{"formula": "NaLiGe2Ta2O10", "sg": "No. 5", "case": "at 8 GPa", "xc": "PET-OMAD-S (machine-learned potential)", "cell volume per atom [Å^3/atom]": 11}
{"formula": "Ta4VC5", "sg": "R-3m", "xc": "PET-OMat-S (machine-learned potential)", "formation energy per atom [eV/atom]": -0.6}
{"formula": "ZrNb7N8", "sg": "No. 12", "case": "+2% biaxial strain in the (010) plane", "xc": "PET-OMAD-S (machine-learned potential)", "cell volume per atom [Å^3/atom]": 11}
{"formula": "wurtzite GaSb", "sg": "No. 186", "case": "-3% biaxial strain in the (10-10) plane", "xc": "GGA-PBEsol", "elastic strain energy [meV/atom]": 18.55, "avg. in-plane stress (+ = tension) [GPa]": -3.574}
{"formula": "Li8ZrO6", "sg": "No. 148", "measured": "density 2.99 g/cm³", "xc": "GGA-PBEsol", "a [Å]": 5.453, "unit-cell edge length c [Å]": 15.41, "theoretical density [g/cm³]": 3.047, "nearest-neighbor distance averaged over all atoms [Å]": 1.928, "minimum first-shell distance around Li [Å]": 1.877, "distance from lithium to the furthest atom in its first coordination sphere [Å]": 2.631}
{"formula": "Zr2Ta3", "sg": "No. 166", "xc": "PET-OMat-S (machine-learned potential)", "single-crystal elastic constant C44 [GPa]": 13.05}
{"formula": "ZnMnS2", "sg": "No. 156", "xc": "GGA-PBEsol", "net magnetization [Bohr magnetons per atom]": 1.2}
{"formula": "Ba2SrTi3O9", "sg": "No. 164", "xc": "vdW-DF-C09", "electron effective mass m* [m_e]": 0.55}
{"formula": "NaAsNBr", "sg": "No. 160", "xc": "r²SCAN", "theoretical density [g/cm³]": 4.627, "nearest-neighbor distance averaged over all atoms [Å]": 2.426, "a [Å]": 3.399, "unit-cell edge length c [Å]": 20.65, "⟨dNN⟩ (Br site, 6-fold coordination) [Å]": 2.908}
{"formula": "In2Al8P5Sb5", "sg": "No. 8", "case": "+4.5% uniaxial strain along [010]", "xc": "HSE06@PBE", "calculated Eg^dir [eV]": 1.249}
{"formula": "WTe2", "case": "freestanding sheet, +1.6% uniaxial strain in its plane, at right angles to a shortest lattice vector, other dimensions held", "xc": "GGA-PBEsol", "elastic strain energy [meV/atom]": 2.494, "uniaxial stress (tension positive) [N/m]": 1.495}
{"formula": "Zr2Mo5CrN8", "sg": "No. 10", "case": "at 6 GPa", "xc": "WC", "DOS near EF (about ±0.4 eV) [states/eV per atom]": 0.456}
{"formula": "hieratite (K2SiF6)", "case": "+1% biaxial strain in the (001) plane", "xc": "GGA-PBE", "elastic strain energy [meV/atom]": 0.385, "avg. in-plane stress (+ = tension) [GPa]": 0.319}
{"formula": "CsRbClI", "sg": "P4mm", "case": "-3.6% biaxial strain in the (001) plane, other dimensions held", "xc": "PBE0@PBE", "calculated Eg^dir [eV]": 6.022}
{"formula": "Pb2SnTiO6", "sg": "P4mm", "xc": "r²SCAN", "directionally averaged hole effective mass (harmonic mean) [m_e]": 0.633, "energy difference ΔE with respect to the Pmm2 phase [meV/atom]": -7.38}
{"formula": "HgTe", "sg": "F-43m", "measured": "shear modulus 14.7 GPa, Young's modulus 39.4 GPa (290 K, Hill average from single-crystal stiffnesses), C44 21.1 GPa (zinc blende, 300 K), Debye temperature 143 K (zincblende, T → 0 limit, from elastic constants, ultrasonic pulse superposition)", "xc": "PBE+D3(BJ)", "shear modulus (VRH average) [GPa]": 13.76, "aggregate Young's modulus Y (VRH) [GPa]": 37.64, "single-crystal elastic constant C44 [GPa]": 20.22, "shear sound speed (polycrystalline) [km s⁻¹]": 1.350, "Debye temperature from elastic constants [K]": 137.1}
{"formula": "WS2", "case": "freestanding sheet, +3% biaxial strain in its plane", "xc": "GFN1-xTB (tight binding)", "remark": "without LO-TO splitting", "maximum zone-center phonon frequency (no LO-TO splitting) [cm⁻¹]": 429}
{"formula": "Pb2ZrTiO6", "sg": "No. 25", "xc": "SCAN", "remark": "doubtful", "electron effective mass m* [m_e]": 1.12}
{"formula": "InAlSb2", "sg": "No. 115", "case": "+2.4% uniaxial strain along [001]", "xc": "GGA-PBEsol", "average lateral strain [%]": -0.793}
{"formula": "Pt5SSe5Te4", "sg": "P3m1", "case": "-2% biaxial strain in the (0001) plane", "xc": "PBE+D3(BJ)", "lattice strain perpendicular to the (0001) planes [%]": 3.027}
{"formula": "L10 NiFe", "sg": "P4/mmm", "case": "at 3 GPa", "measured": "NiFe (P4/mmm) at ambient pressure: volume 11.49 Å³/atom (diffraction)", "xc": "EAM (force field)", "cell volume per atom [Å^3/atom]": 10}
{"formula": "AlGaB2N4", "sg": "No. 38", "case": "-2% uniaxial strain along [001]", "xc": "r²SCAN", "cell volume per atom [Å^3/atom]": 8}
{"formula": "RuPdIrSi6", "sg": "P3m1", "xc": "LDA", "cell volume per atom [Å^3/atom]": 15}
{"formula": "CuCr2Se2O10", "sg": "No. 12", "xc": "r²SCAN", "net magnetization [Bohr magnetons per atom]": 0.3}